Ga4As3Bi (space group P-43m); HSE06; calculated band gap E_g: 0.3 eV
AgTi2ZrN (space group P4/mmm), +1% uniaxial strain along [110]; r²SCAN (remark: without LO-TO splitting); highest optical phonon frequency at Γ: 603 cm^-1
InB4NP4 (space group R3m); PBEsol (remark: without LO-TO splitting); highest optical phonon frequency at Γ: 971 cm^-1
Pd2SrSiAs (space group I4mm); optB88-vdW; mean atomic volume: 20 Å³ per atom
K2LiAlH6 (space group Fm-3m), at 4.5 GPa; M06-2X; calculated E_g^dir: 7.020 eV
Ta2SrO6 (space group P4/mmm); r²SCAN (remark: doubtful: two programs disagree under PBEsol); static relative permittivity: 98; vs experimental value: Ta2SrO6 (phase not stated): static permittivity = 110
PtTa5 (space group C2/m); optB88-vdW; DOS within ~0.2 eV of E_F: 0.671 states/eV per atom
hexagonal WSi2 (space group P6222), +1.6% uniaxial strain along [11-20]; PBEsol (remark: without LO-TO splitting); highest optical phonon frequency at Γ: 422 cm^-1; vs experimental value: WSi2 (I4/mmm): highest zone-centre phonon = 450 cm⁻¹ (film, Raman scattering)
Hg3Cd2Te5 (space group R3m); MACE-MPA-0 (machine-learned potential); minimum optical phonon frequency ω_min at the Γ point (imaginary modes negative): 17.45 cm^-1
Cs3RbTlBr5 (space group P1); PBEsol (remark: doubtful); hole conductivity effective mass (directional harmonic mean): 1.655 m₀
Ti2BTe (space group R-3m), on the lattice of Hf2BTe; PBEsol (remark: without LO-TO splitting); highest optical phonon frequency at Γ: 456 cm^-1
MgCuCaSi2 (space group I-4m2); HSE06; bulk modulus B_0: 70 GPa